Calculated properties

compound & symmetry & case & theory & remark & formation energy [eV/atom] & experiment \\
\hline
1T-PtTe$_2$ & - & - & PBEsol & doubtful: it includes the strain energy of another functional's geometry & -0.42 & formation enthalpy = -14 kcal/mol (298 K) \\
monoclinic Ti$_3$WSi$_2$Ge$_2$ & Pm & - & r2SCAN & - & -0.31 & - \\
ZrTaCSi & P4/mmm & - & PBE & - & -0.23 & - \\
hexagonal NbP & P6$_3$/mmc & input structure: wurtzite (B4) & PW91 & - & -0.59 & - \\
NiAuIn & P63/mmc & - & PBEsol & doubtful: it includes the strain energy of another functional's geometry & 0.08 & - \\
HfSeTe & - & 2D sheet & PBE & - & -1.08 & - \\
tetragonal NbAlO$_4$ & I4$_1$/a & - & revPBE & doubtful: it includes the strain energy of another functional's geometry & -2.56 & - \\
orthorhombic ordered Ta$_{0.5}$Nb$_{0.5}$P & Imm2 & Imm2 atomic arrangement with 17% mixed pairs & SevenNet-0 (machine-learned potential) & - & -0.93 & - \\
KO$_3$Cl phase II & - & - & MACE-MPA-0 (machine-learned potential) & doubtful: it relaxed to a cell whose proportions differ from the given one's by over 8% & -0.93 & KO3Cl (monoclinic, P21/m): formation enthalpy = -93.5 kcal/mol (298 K) \\
orthorhombic InCu & Imma & - & optB88-vdW & doubtful: it includes the strain energy of another functional's geometry & 0.13 & - \\
orthorhombic Sn$_5$CdS$_6$ & Cmm2 & - & vdW-DF-cx & doubtful: it includes the strain energy of another functional's geometry & -0.43 & - \\
SrCaMn2O5 & Pmmm & - & PBEsol & - & -2.31 & - \\
rhombohedral ZnAu$_3$Mg$_2$ & R-3m & - & PBE & - & -0.38 & - \\
NbC & P-6m2 & - & PBE+rVV10L & - & -0.21 & NbC (face-centred cubic, Fm-3m): formation enthalpy = -140.6 kJ/mol, or -0.7286 eV/atom \\
Co3IrSi4 & R3 & - & PBE & - & -0.59 & - \\
cubic Co$_3$Rh$_2$Ca$_8$ & Pm-3m & - & PBE & - & 0.16 & - \\
trigonal Zn$_7$HgS$_6$Te$_2$ & P3m1 & - & PBEsol & - & -0.57 & - \\
BaZnAsF & P4/nmm & - & LAK & - & -2.13 & - \\
hexagonal InBN$_2$ & P-6m2 & - & MACE-MPA-0 (machine-learned potential) & doubtful: it includes the strain energy of another functional's geometry & 1.17 & - \\
PbHF & F-43m & - & PBEsol & - & -0.92 & - \\
orthorhombic RuB$_2$ & Fddd & - & PBEsol & doubtful: it includes the strain energy of another functional's geometry & -0.16 & - \\
rhombohedral Mo$_3$N$_2$ & R3m & - & PBEsol & - & -0.37 & - \\
AsSbSe3 & - & sheet & PBEsol & - & -0.17 & - \\
monoclinic NbGaP$_2$I$_2$ & P2/m & - & LDA & doubtful: it includes the strain energy of another functional's geometry & -0.29 & - \\
orthorhombic Mg$_2$Na$_2$CSe & Pmm2 & - & PBEsol & - & -0.02 & - \\
LiC & F-43m & - & PBEsol & - & 2.58 & Li2C2 (Immm): formation enthalpy = -59.4 kJ/mol (298.15 K, evaluated thermochemical table) \\
rhombohedral In$_2$Li$_2$RbCs$_3$Br$_{12}$ & R3m & - & PBEsol & - & -1.54 & - \\
Ag2NiSn & Pmm2 & - & SevenNet-l3i5 (machine-learned potential) & - & 0.02 & - \\
rhombohedral CrCoBa$_3$O$_6$ & R-3c & - & PBE+U & - & -2.49 & - \\
hexagonal Cs$_3$Cl$_2$I & P-6m2 & - & MACE-MPA-0 (machine-learned potential) & - & -1.90 & - \\
orthorhombic MoW$_3$Se$_6$Te$_2$ & Pmm2 & - & PBE & doubtful: it includes the strain energy of another functional's geometry & -0.41 & - \\
orthorhombic NbTiSi$_4$ & Amm2 & - & PBEsol+SOC & doubtful: it includes the strain energy of another functional's geometry & -0.58 & - \\